monoclinic In₃GaAl₂N₆ (space group No. 5) by HSE06 hybrid DFT -> calculated Eg 2.2 eV
hexagonal Ru₅Ni₃ (space group No. 187) by PBEsol+DMFT -> max. long-lived d moment (PM state) 0.184 μ_B, largest instantaneous d-electron local moment 1.583 μ_B
tetragonal WCo₂Ni (space group No. 123), Ag incorporated on the Ni sublattice, 1 of 8 replaced by r2SCAN meta-GGA -> length of lattice vector a 3.661 angstrom, c-axis length 3.456 angstrom, mean dopant-site bond length (CN = 12) 2.607 angstrom, relative change in mean atomic volume 1.799 %
tetragonal U₂Ru₂Sn (space group No. 127), (100) surface, 7.5 Å slab by HSE06 hybrid DFT (remark: doubtful: it includes the strain energy of another functional's geometry) -> surface formation energy 1.7 J m-2
orthorhombic VIr₅ (space group No. 65), (100) surface, 5.7 Å slab by HSE06 hybrid DFT -> vacuum work function 5.2 eV
tetragonal ordered ScTe₀.₅Se₀.₅ (space group No. 123) by r2SCAN meta-GGA -> density of states within about 0.4 eV of the Fermi energy 0.733 states/eV per atom, energy of mixing ΔE_mix (reference states: ScSe and ScTe, both in space group Fm3̄m) 66.47 meV atom⁻¹
triclinic KNa₂YBrCl₅ (space group No. 1) by DFT-LDA (remark: doubtful: it includes the strain energy of another functional's geometry) -> energy of mixing ΔE_mix (reference states: KNa₂YCl₆ and KNa₂YBr₆, both in space group R3) -1.251 meV atom⁻¹
monoclinic Ba₂Ir₂BGe₂ (space group No. 12), (010) surface, 4.3 Å slab by DFT (PBEsol) (remark: doubtful) -> density of states within about 0.2 eV of the Fermi energy 0.376 states/eV per atom
tetragonal MnAgAl₂ (space group No. 123), Fe incorporated on the Mn sublattice, 1 of 8 replaced by PBEsol+DMFT -> max. long-lived d moment (PM state) 2.504 μ_B, largest instantaneous d-electron local moment 2.915 μ_B
tetragonal Na₂AgPO₄ (space group No. 121), (100) surface, 12.1 Å slab by HSE06 hybrid DFT -> calculated Eg 2.2 eV
tetragonal La₂RhNiB₂N₂ (space group No. 115) by r2SCAN meta-GGA -> density of states within about 0.4 eV of the Fermi energy 0.281 states/eV per atom
TiVRu (space group I4mm), Nb substituting for Ti, 1 in 9 by DFT (PBEsol) -> substitution energy 0.6 eV
Eu2PI (space group R-3m) by r2SCAN meta-GGA -> cell volume per atom 32 Å3/atom [expt.: volume 32.98 Å³/atom (diffraction)]
ScHfRhCo (space group F-43m) by r2SCAN+SOC -> net magnetic moment μ 0.3 μB/atom
Y3PTe2 (space group P-3m1), (10-10) surface, 7.1 Å film by HSE06 hybrid DFT (remark: doubtful: it includes the strain energy of another functional's geometry) -> surface formation energy 1.1 J m-2
trigonal BaPtBiO₆ (space group No. 149), neutral vacancy on the O sublattice, 27-atom supercell by optB86b-vdW -> density of states within about 0.4 eV of the Fermi energy 0.525 states/eV per atom